ThAsBr (Pmmn) by r²SCAN+rVV10 (remark: or more) → mh* along the heaviest direction 50 mₑ
monoclinic Pb2CaSrS4 (No. 11) by r2SCAN → mh* along the heaviest direction 11.12 mₑ, VB1–VB2 splitting at the VBM 0.16 eV, smallest vertical gap to the next band up among states near the conduction band edge 0.00 eV, minimum VB1–VB2 splitting over states near the VBM 0.00 eV, magnitude of the exchange splitting of the conduction band edge 0.00 eV, absolute VBM offset between spin channels 0.00 eV
trigonal Ag2CaSrP2 (No. 164) by r²SCAN+rVV10 → mh* along the heaviest direction 0.835 mₑ, VB1–VB2 splitting at the VBM 0.00 eV, limited electron density-of-states effective mass 2.53 mₑ
triclinic NbS3 by r²SCAN+rVV10 → mh* along the heaviest direction 10.52 mₑ, VB1–VB2 splitting at the VBM 0.61 eV, smallest vertical gap to the next band up among states near the conduction band edge 0.03 eV, min[E_VB1(k) − E_VB2(k)] for the top two valence bands near the VBM 0.04 eV
hexagonal InScS2 (No. 194) by r2SCAN → mh* along the heaviest direction 0.69 mₑ, hole density-of-states effective mass 0.41 mₑ, VB1–VB2 splitting at the VBM 1.35 eV, minimum VB1–VB2 splitting over states near the VBM 1.25 eV, limited electron density-of-states effective mass 0.85 mₑ
2H ε-GaSe by r²SCAN+rVV10 → mh* along the heaviest direction 1.60 mₑ, VB1–VB2 splitting at the VBM 1.30 eV, smallest vertical gap to the next band up among states near the conduction band edge 0.04 eV, minimum VB1–VB2 splitting over states near the VBM 1.10 eV, electron effective mass averaged in the layer plane 0.25 mₑ [experiment: hole mass 1.1 m_e (epsilon (AB stacking), in the basal plane, 85 K, ARPES)]
tetragonal MnK2AsCl (No. 129) by r²SCAN+rVV10 (remark: or more) → mh* along the heaviest direction 50 mₑ
příbramite (CuSbSe2) (Pnma) by r²SCAN+rVV10 → mh* along the heaviest direction 2.30 mₑ, VB1–VB2 splitting at the VBM 0.00 eV, smallest vertical gap to the next band up among states near the conduction band edge 0.00 eV, minimum VB1–VB2 splitting over states near the VBM 0.00 eV, average effective mass of the heavier carrier 1.67 mₑ, contrast between electron and hole directions 1.6
orthorhombic AlBe2AsSe2 (No. 31) by r²SCAN+rVV10 (remark: or more) → mh* along the heaviest direction 50 mₑ
rhombohedral InBi2Se4I (No. 160) by r2SCAN → mh* along the heaviest direction 48.09 mₑ, hole density-of-states effective mass 6.97 mₑ, VB1–VB2 splitting at the VBM 0.47 eV, minimum VB1–VB2 splitting over states near the VBM 0.40 eV, mean valence-band hole mass parallel to the layers 1.27 mₑ
chalcopyrite ZnGeAs2 by r²SCAN+rVV10 → mh* along the heaviest direction 0.32 mₑ, VB1–VB2 splitting at the VBM 0.09 eV, smallest vertical gap to the next band up among states near the conduction band edge 0.65 eV, minimum VB1–VB2 splitting over states near the VBM 0.02 eV, magnitude of the exchange splitting of the conduction band edge 0.00 eV, absolute VBM offset between spin channels 0.00 eV [experiment: hole mass 0.4 m_e (chalcopyrite)]
monoclinic SnGeO3 (No. 12) by r2SCAN → mh* along the heaviest direction 2.48 mₑ, VB1–VB2 splitting at the VBM 1.97 eV, smallest vertical gap to the next band up among states near the conduction band edge 0.83 eV, minimum VB1–VB2 splitting over states near the VBM 1.77 eV